Simulation summary

Crystal  Space group  Theory  Cell volume per atom [Å³/atom]  measured
Ba4OP2  Cmce  r²SCAN+rVV10  31  -
KLa2NbO6  C2/m  DFT-r2SCAN  16  -
LaCoTeO6  P312  r²SCAN+U  13  -
Cu2O8Ti3  C2/m  DFT-r2SCAN  11  -
AsMgNa  P4/nmm  DFT-r2SCAN  23  volume 23.18 Å³/atom (diffraction)
Nb2P5  Pnma  DFT-r2SCAN  16  -
N6Sc5Y  C2/m  DFT-r2SCAN  12  -
SrNb5O8  P4/m  DFT-r2SCAN  13  -